Computed values

1. LaAcO₂Te (P4/mmm): r²SCAN V/N 24 Å³ per atom
2. Ni₃HgGaS₂ (R3̄m): r²SCAN V/N 15 Å³ per atom
3. Ta2CAs (P63/mmc): r²SCAN V/N 14 Å³ per atom
4. CdNiO3 (R-3): GGA-PBE V/N 11 Å³ per atom
5. AlSi₃C₃N (C222₁): r2SCAN+D4 V/N 10 Å³ per atom
6. SmThN₂Br (Cmcm): r²SCAN V/N 22 Å³ per atom
7. Ca(SCN)₂ (C2/c): HSE V/N 18 Å³ per atom; vs measured: volume = 17.37 Å³/atom (diffraction)
8. BaRhH2 (P3121): r2SCAN+rVV10 V/N 15 Å³ per atom
9. Cs₂Ag₂Cl (P4/mmm): r2SCAN+rVV10 V/N 32 Å³ per atom
10. Cs₂LiAlP₂ (Ibam): r2SCAN+rVV10 V/N 27 Å³ per atom
11. RbLiO (P4/nmm): r²SCAN V/N 20 Å³ per atom; vs measured: RbLiO (Pnma): volume = 17.11 Å³/atom (diffraction)
12. ScCoC₂ (Amm2): r²SCAN V/N 10 Å³ per atom
13. TiNiSi-type NbOsSi: r²SCAN V/N 15 Å³ per atom
14. TlAlO₂ (Fd3̄m): HSE V/N 16 Å³ per atom; vs measured: TlAlO2 (R-3m): volume = 14.90 Å³/atom (diffraction)
15. AgRhGeO₄ (Pnma): r²SCAN V/N 13 Å³ per atom
16. g-C₃N₄ (P6̄m2): r2SCAN+rVV10 V/N 9 Å³ per atom
17. Sr₂GaN₂I (R3̄m): r2SCAN+rVV10 V/N 25 Å³ per atom
18. Cs₂GeO₃ (Cmcm): r²SCAN V/N 22 Å³ per atom; vs measured: Cs2GeO3 (P21/c): volume = 22.51 Å³/atom (diffraction)
19. Ba₃TeO₆ (P2₁/c): r²SCAN V/N 17 Å³ per atom
20. TlSe-type KInS₂: r2SCAN+rVV10 V/N 25 Å³ per atom; vs measured: KInS2 (C2/c): volume = 27.91 Å³/atom (diffraction)
21. AsSeBr (P2₁/m): vdW-DF-cx V/N 26 Å³ per atom
22. LiHf2N3 (Immm): r²SCAN V/N 11 Å³ per atom
23. SbI₂F₆ (Fmmm): optB86b-vdW V/N 21 Å³ per atom
24. La₃PtCd₅ (P6̄2m): GGA-PBEsol V/N 25 Å³ per atom